| Crystal | Space group | System | Functional | Remark | Result | measured |
|---|---|---|---|---|---|---|
| orthorhombic CuIrZr4 | Cmmm | - | rMS-RPBEl | - | volume 19 Å³/atom | - |
| tetragonal InTi2Si | P4/mmm | - | RPA@r²SCAN | - | formation energy -0.3 eV/atom | - |
| orthorhombic Pt5Mg | Cmmm | +0.75% uniaxial strain parallel to [100] | GGA-PBEsol | - | volume 15 Å³/atom | - |
| orthorhombic Cu2PtNiSr4P4 | Imm2 | (001) in-plane biaxial strain of +2%, no out-of-plane cell relaxation | r²SCAN | - | energy relative to the unstrained cell 9.045 meV/atom; mean in-plane stress, positive in tension 3.384 GPa | - |
| orthorhombic Ni5Mn | Cmmm | +2.25% [100]/[010] shear strain | HSE | - | theoretical band gap 0.0 eV | - |
| hexagonal Ga2CuAuO4 | P-6m2 | - | LAK | - | formation energy -1.6 eV/atom | - |
| β-molybdenum monoboride | - | - | optB88-vdW | - | volume 11 Å³/atom | MoB (I41/amd): volume = 10.23 Å³/atom (diffraction) |
| tetragonal CdMg6O7 | I4/mmm | - | HSE | doubtful: it includes the strain energy of another functional's geometry | formation energy -2.5 eV/atom | - |
| monoclinic Pb3CaTe2Br4 | Pm | - | DFT-LDA | doubtful: it includes the strain energy of another functional's geometry | formation energy -1.1 eV/atom | - |
| tetragonal ordered Mg0.5Zn0.5Hf | P4mm | - | r²SCAN | doubtful | resistivity at 300 K 35 μΩ cm | - |
| monoclinic AgSrO2 | C2/m | - | PET-MAD-S 1.6 (machine-learned potential) | - | volume 15 Å³/atom | - |
| hexagonal Nb5TaN6 | P-6m2 | - | MACE-MPA-0 (machine-learned potential) | - | lowest optical phonon at the zone centre (negative if imaginary) 79.90 cm⁻¹ | - |